DFT results

Within GGA-PBEsol, Fe2CoNi2 (I4mm) (remark: doubtful) is found to have a density of states within about 0.2 eV of the Fermi level of 0.968 states/eV per atom and a spin polarisation near the Fermi level of -49.38 %. Within LDA (VWN), Cu4AlSi (P-6m2) is found to have a density of states within about 0.2 eV of the Fermi level of 0.284 states/eV per atom. the Mo-Ga compound MoGa2 (P63/mmc, No. 194) was studied in r²SCAN, where its density equals 7.861 g/cm³, its mean distance to the nearest neighbour equals 2.515 Å, its lattice constant a equals 3.901 Å, its lattice constant c equals 15.10 Å and its mean distance from the Ga site to its 3 nearest neighbours equals 2.399 Å. the lithium copper oxide Li3Cu5O4 (C2, No. 5) was studied in PBEsol+U+D3(BJ), where its electron effective mass equals 1.77 electron masses. Within GGA-PBEsol, ordered W0.5Mo0.5O3 (Fm-3m, No. 225) (biaxially strained by +1% in the (001) plane) is found to have a volume of 13.9 Å³ per atom. niobium monoarsenide (Fm-3m, No. 225) was studied in LDA (remark: doubtful: the pseudopotential, basis or grid may have caused an error), where its volume equals 17.6 Å³ per atom. Measurements on NbAs (I41md) find a volume of 17.39 Å³/atom (diffraction). FeZnO2 (P-6m2) was studied in LDA (remark: not the ground state), where its density of states within about 0.2 eV of the Fermi level equals 0.687 states/eV per atom, its mean Fermi velocity equals 1.806 10⁵ m/s, its spin polarisation near the Fermi level equals -87.34 % and its largest spin moment on one atom equals 3.431 μB. Within PET-OMat-S (machine-learned potential), the lead zinc sulfide PbZnS2 (P3m1, No. 156) is found to have a volume of 27.1 Å³ per atom. calcium subnitride (R-3m, No. 166) (P = 3 GPa) was studied in GGA-PBEsol, where its density of states within about 0.2 eV of the Fermi level equals 0.298 states/eV per atom, its mean Fermi velocity equals 4.634 10⁵ m/s, its Drude plasma energy (mean over directions) equals 2.755 eV, its Drude plasma energy (in the basal plane) equals 3.285 eV, its Drude plasma energy (along c) equals 1.088 eV and its resistivity times mean free path, ρλ (mean over directions) equals 30.18 10⁻¹⁶ Ω m². As measured, Ca2N (R-3m) at ambient pressure has a plasma energy of 2.78 eV (Drude-Lorentz fit to reflectivity). Within GGA-PBEsol, the strontium titanium tin oxide Sr2TiSnO6 (P4/mmm, No. 123) is found to have a lattice constant a of 5.619 Å, a lattice constant c of 3.989 Å, a density of 5.772 g/cm³ and a mean distance to the nearest neighbour of 2.130 Å. Within PET-OMat-S+D3(BJ) (machine-learned potential), ordered ZnTe0.25Se0.5S0.25 (P-42m, No. 111) (remark: without LO-TO splitting) is found to have a highest zone-center phonon of 275 cm⁻¹. Within GGA-PBEsol, the hafnium molybdenum oxide HfMoO5 (C2, No. 5) is found to have a formation energy of -2.65 eV per atom. Within rev-vdW-DF2, ScBN2 (Pmm2, No. 25) is found to have a formation energy of -0.85 eV per atom. Within rVV10, ordered W0.5Mo0.5S2 (P-6m2, No. 187) (at the lattice parameters of WMoSe4) is found to have a lowest optical phonon at the zone centre (negative if imaginary) of 13.31 cm⁻¹. MnCoF4 (Cmmm) was studied in GGA-PBEsol, where its density of states at the Fermi level equals 0.344 states/eV per atom, its spin polarisation near the Fermi level equals 100 % and its largest spin moment on one atom equals 4.479 μB. the Mn-Ga compound Mn3Ga (Pm-3n, No. 223) (under uniaxial strain of +1% in the [111] direction, other dimensions fixed) was studied in r²SCAN, where its magnetic moment equals 2.90 μB per atom. In experiments on unstrained Mn3Ga (D022, I4/mmm), the saturation moment per atom is 0.26 μB. Within MACE-MPA-0 (machine-learned potential), the niobium tungsten oxide NbWO5 (I4mm, No. 107) is found to have a lowest optical phonon at the zone centre (negative if imaginary) of -302.1 cm⁻¹. Within GGA-PBE, the Fe-Pd-Pt compound Fe5Pd3Pt2 (R-3m, No. 166) is found to have a volume of 14.3 Å³ per atom. trigonal Te (P3121) (+1.5% biaxial strain in the (11-20) plane) was studied in PET-MAD-S 1.6+D3(BJ) (machine-learned potential) (remark: without LO-TO splitting), where its highest zone-center phonon equals 136 cm⁻¹. When unstrained Te (hexagonal (trigonal) tellurium, P3121) is measured, the highest zone-centre phonon is 141.1 cm⁻¹ (Raman). ordered Ga0.5Al0.5Sb (F-43m, No. 216) was studied in MACE-MPA-0 (machine-learned potential), where its shear modulus (Hill average) equals 25.71 GPa, its Young's modulus (Hill average) equals 66.13 GPa, its highest zone-centre vibration of the computed cell equals 287.1 cm⁻¹, its energy relative to the P-4m2 order equals 1.271 meV/atom, its Poisson's ratio (Hill average) equals 0.286 and its Vickers hardness (empirical estimate) equals 3.882 GPa. In experiments on Ga0.5Al0.5Sb (alloy, F-43m), the Knoop hardness is 335 kgf/mm² (polycrystal). Sr5Co2RuO10 (I4/mmm) was studied in PBE+U, where its largest spin moment on one atom equals 2.330 μB. Within PBE+D3(BJ), NbWS4 (R3m) (at 1.5 GPa) is found to have a lattice constant a of 3.213 Å, a lattice constant c of 34.84 Å, a density of 6.476 g/cm³, a mean distance to the nearest neighbour of 2.428 Å and a mean distance from the W site to its 6 nearest neighbours of 2.414 Å. ordered Li2Sn0.5Si0.5As2 (Amm2, No. 38) was studied in GGA-PBEsol, where its density equals 3.821 g/cm³, its mean distance to the nearest neighbour equals 2.546 Å, its lattice constant a equals 11.26 Å, its lattice constant b equals 3.442 Å and its mean distance from the As site to its first shell of neighbours equals 2.575 Å. Within SCAN, the lithium rhodium aluminum oxide Li2RhAlO4 (P-3m1, No. 164) is found to have a formation energy of -2.06 eV per atom. the indium gallium aluminum nitride In2GaAl3N6 (P3m1, No. 156) was studied in r²SCAN, where its static dielectric constant equals 9.9. SrTiO3 (Imma) (-2.4% biaxial strain in the (001) plane, other dimensions held) was studied in MACE-MPA-0 (machine-learned potential), where its energy relative to the unstrained cell equals 18.68 meV/atom and its mean in-plane stress, positive in tension equals -10.66 GPa. aluminium oxide (R3m, No. 160) (biaxially strained by +0.75% in the (0001) plane) was studied in r²SCAN (remark: without LO-TO splitting), where its highest zone-center phonon equals 833 cm⁻¹. Measurements on unstrained Al2O3 (corundum, R-3c) find a highest zone-centre phonon of 751 cm⁻¹ (ceramic, Raman backscattering). ZrRu3C (Pm-3m) (+1.5% shear strain between [001] and [110]) was studied in SCAN, where its density of states within about 0.2 eV of the Fermi level equals 0.269 states/eV per atom, its energy relative to the unstrained cell equals 1.528 meV/atom and its shear stress equals 2.317 GPa. B2PN (P-4m2, No. 115) (-2.4% biaxial (001) strain at constant perpendicular cell length) was studied in PET-OMat-S (machine-learned potential) (remark: without LO-TO splitting), where its highest zone-center phonon equals 927 cm⁻¹. the Li-Fe-Ga compound LiFe6Ga4 (R-3m, No. 166) (biaxially strained by -3% in the (0001) plane) was studied in GGA-PBEsol, where its lattice constant a equals 4.840 Å, its lattice constant c equals 19.63 Å, its density equals 7.766 g/cm³, its mean distance to the nearest neighbour equals 2.405 Å, its shortest distance from Fe to its first shell of neighbours equals 2.364 Å and its longest distance from Fe to its first shell of neighbours equals 2.719 Å. Within PET-OMat-S (machine-learned potential), thiospinel zinc thiochromite (under uniaxial strain of -0.5% in the [001] direction) (remark: without LO-TO splitting) is found to have a highest zone-center phonon of 369 cm⁻¹. the niobium zirconium oxide NbZrO4 (P-4m2, No. 115) (biaxially strained by +1% in the (100) plane) was studied in GGA-PBE, where its density of states within about 0.2 eV of the Fermi level equals 0.654 states/eV per atom, its energy relative to the unstrained cell equals 1.552 meV/atom and its mean in-plane stress, positive in tension equals 2.478 GPa.